1. SnBrCl (Pnma): r²SCAN+rVV10 calculated direct band gap 2.93 eV
2. calcium azide (Ca(N₃)₂) (Fddd): HSE06 calculated direct band gap 4.80 eV
3. Ca₂Sn₂O₅Cl₂ (I4/mmm): HSE06 calculated direct band gap 3.98 eV, calculated band gap with SOC 3.35 eV
4. Bi₂₃GaGe₂O₄₀ (P1): r²SCANh calculated direct band gap 3.69 eV, calculated band gap with SOC 3.38 eV, density ρ 8.89 g/cm^3, decomposition energy (negative if stable) 15 meV atom⁻¹
5. Ni₂GaSbO₆ (R3): r2SCAN calculated direct band gap 1.54 eV
6. Ba6NpO8 (Fm-3m): HSE06 calculated direct band gap 2.54 eV
7. PbTi2O6 (C2/m): HSE06 calculated direct band gap 2.70 eV, calculated band gap with SOC 2.38 eV, density ρ 6.18 g/cm^3, decomposition energy (negative if stable) 33 meV atom⁻¹
8. BiMnO3 (C2/c): r²SCAN+U calculated direct band gap 0.35 eV [measured: band gap 0.9 eV (monoclinic distorted perovskite, powder, soft X-ray emission and absorption)]
9. Sn₆SiO₈ (P6₃mc): HSE06 calculated direct band gap 2.55 eV, calculated band gap with SOC 2.53 eV
10. La₄Zn₃O₉ (Pnma): HSE06 calculated direct band gap 3.43 eV, calculated band gap with SOC 3.43 eV
11. ordered Ba₀.₅Sr₀.₅O₂ (P1), without spin polarization: r²SCAN0 calculated direct band gap 6.09 eV, density ρ 5.14 g/cm^3
12. lead orthovanadate (Pb₃V₂O₈) (P2₁/c): HSE06 calculated direct band gap 4.19 eV
13. MgSb₂Te₄ (R3̄m): HSE06 calculated direct band gap 0.95 eV, calculated band gap with SOC 0.67 eV
14. SrCo2V2O8 (I41/acd): r²SCAN+U calculated direct band gap 2.81 eV
15. Pb2La2O7 (Fd-3m): HSE06 calculated direct band gap 2.14 eV
16. KBaNbS4 (Pnma): HSE06 calculated direct band gap 2.97 eV
17. Ba₄OF₆ (P4₂/nmc): HSE06 calculated direct band gap 5.03 eV, calculated band gap with SOC 5.01 eV
18. AgMg₂GaS₄ (Pmn2₁): HSE06 calculated direct band gap 3.42 eV, density ρ 3.30 g/cm^3, decomposition energy (negative if stable) 3 meV atom⁻¹
19. o-terbium manganite: r²SCAN+U (remark: 4f levels left out) calculated direct band gap 0.51 eV [measured: smallest direct gap 1.7 eV (single crystal, 295 K, ellipsometry)]
20. rocksalt indium nitride (Fm3̄m): HSE06 calculated direct band gap 1.95 eV, density ρ 8.58 g/cm^3, decomposition energy (negative if stable) 281 meV atom⁻¹ [measured: InN (wurtzite, P63mc): band gap 0.69 eV (298 K), density 6810 kg/m³ (300 K)]
21. BaZrN₂ (P4/nmm): r²SCANh calculated direct band gap 2.10 eV, calculated band gap with SOC 2.05 eV, density ρ 5.86 g/cm^3, decomposition energy (negative if stable) -139 meV atom⁻¹ [measured: smallest direct gap 1.99 eV (298 K, diffuse reflectance), band gap 1.97 eV (polycrystal, optical absorption edge)]
22. K₄ZnP₂ (R3̄m): HSE06 calculated direct band gap 1.70 eV
23. orthorhombic perovskite gadolinium orthogallate: HSE06 calculated direct band gap 5.73 eV, calculated band gap with SOC 5.71 eV
24. Tl2CN2 (P-1): HSE06 calculated direct band gap 2.44 eV, calculated band gap with SOC 2.02 eV